Compound	Space group	Case	Method	Remark	Result	measured
MgCd3S2Se2	P3m1	-	PET-MAD-S 1.6 (machine-learned potential)	-	bulk modulus B 54 GPa	-
ZrSnS2Se2	C2	+3% [010] uniaxial strain	GW (G0W0@PBE)	-	calculated band gap 2.1 eV	-
ordered Mg0.75Hg0.25F2	Pmmm	-	LDA	-	ΔH_f -3.0 eV/atom	-
GaAlBP3	P3m1	-	PBE	-	crystallographic density D_x 3.128 g/cc; average nearest-neighbor distance 2.182 Å; lattice constant a 3.652 Å; cell length c 18.42 Å; mean first-shell distance ⟨R⟩ for the P site 2.248 Å	-
Mg2AsH	P4/mmm	-	PET-OMAD-S (machine-learned potential)	without LO-TO splitting	top zone-centre optical mode 885 cm^-1	-
Mg2GeHfO6	Cc	-	LDA	doubtful: it includes the strain energy of another functional's geometry	ΔH_f -2.8 eV/atom	-
Fe6PtPd	P4/mmm	-	PBEsol	-	DOS near E_F (about ±0.2 eV) 1.133 states/eV per atom; spin polarisation near the Fermi level -51.84 %; largest local magnetic moment (spin contribution) 2.656 μ_B	-
WRu2Al	Fm-3m	-	r2SCAN+rVV10	-	volume per atom 14 Å³/atom	-
Rb2PtS2	Immm	-	PBE	-	d_max from Rb to its first coordination shell 4.280 Å	-
Ta2O5 (tantalum pentoxide)	Cmmm	+1.6% [100] uniaxial strain	PBEsol	-	harmonic average of the effective mass of holes over crystal directions 2.174 m_e	-
Pb4SnTe5	C2/m	-0.5% biaxial strain in the (100) plane	PBEsol	-	volume per atom 33 Å³/atom	-
ScAu2FeO4	C2/m	biaxial ε_∥ = -0.5%, (001) plane	vdW-DF-cx	-	total magnetic moment per atom 0.0 μB/atom	-
In5GaSe6	-	2D slab	HSE06	-	calculated minimum direct band gap 2.628 eV	-
TaMoCo6	P4/mmm	biaxial ε_∥ = +4.5%, (001) plane	PBE	-	(001) out-of-plane strain -4.209 %	-
ordered VS0.5Se1.5	P3m1	in the unit cell of Nb2SSe3	r2SCAN	-	total magnetic moment per atom 0.3 μB/atom	-
Ge2Fe2O5	P-3m1	-	vdW-DF	-	total magnetic moment per atom 0.9 μB/atom	-
pseudobrookite-type magnesium dititanate	-	-	LAK	-	calculated band gap 3.4 eV	band gap = 3.6 eV (298 K)
Al3PNSb	P3m1	-	PET-OMat-S (machine-learned potential)	-	volume per atom 19 Å³/atom	-
V4GaS8	F-43m	-	PBEsol	-	DOS near E_F (about ±0.4 eV) 0.537 states/eV per atom; spin polarisation near the Fermi level 4.63 %; largest local magnetic moment (spin contribution) 1.021 μ_B	V4GaS8 (rhombohedral lacunar spinel, R3m): ordered moment = 0.22 μB (for V, 1.5 K, powder neutron diffraction)
NiN (nickel mononitride)	F-43m	-	r2SCAN	-	calculated band gap 0.0 eV	-
ordered Cu3Sn0.5Ge0.5	Pmm2	-	PBEsol	doubtful: it includes the strain energy of another functional's geometry	ΔH_f 0.0 eV/atom	-
SnSiO4	R-3m	-	rigid-ion Morse (force field)	without LO-TO splitting	top zone-centre optical mode 1100 cm^-1	-
Li6PBi	P-6m2	biaxial ε_∥ = -1.5%, (0001) plane	PBE	-	lattice constant a 4.474 Å; cell length c 8.075 Å; crystallographic density D_x 3.340 g/cc; average nearest-neighbor distance 2.550 Å; shortest P nearest-neighbour distance 2.577 Å; d_max from P to its first coordination shell 2.861 Å	-
Pb3Zr2TiO9	Pm	-	PBEsol	-	conduction-band effective mass 0.33 m_e	-
SnWO5	Cc	-3% uniaxial deformation along [010], cell otherwise fixed	r2SCAN	doubtful	conduction-band effective mass 1.34 m_e	-
CuAsF4	R-3m	-	r2SCAN	doubtful	harmonic average of the effective mass of holes over crystal directions 5.130 m_e	-
zircon-type thorium germanate	-	-	r2SCAN	-	volume per atom 14 Å³/atom	volume = 14.24 Å³/atom (diffraction)
FeNi2Ge	P4/mmm	+1% biaxial strain in the (001) plane	PBEsol	not the ground state	total magnetic moment per atom 0.6 μB/atom	-
alpha-tin	Fd-3m	biaxial ε_∥ = +1.5%, (001) plane	LDA	-	DOS near E_F (about ±0.2 eV) 0.066 states/eV per atom; strain energy 3.203 meV per atom; average in-plane stress (tensile positive) 0.950 GPa	-
LiAl5S8	F-43m	-	PBE	-	ΔH_f -1.1 eV/atom	-
NbSiC2	P3m1	-	PET-OMAD-S (machine-learned potential)	-	VRH shear modulus G 66.16 GPa; VRH-averaged elastic modulus E 178.6 GPa; elastic constant C11 324.4 GPa; elastic constant C12 111.6 GPa; elastic constant C13 135.4 GPa; elastic constant C33 377.2 GPa	-
Al (aluminum)	-	6 GPa	PBE	-	DOS near E_F (about ±0.2 eV) 0.368 states/eV per atom; mean carrier speed at the Fermi energy 14.77 10⁵ m/s	-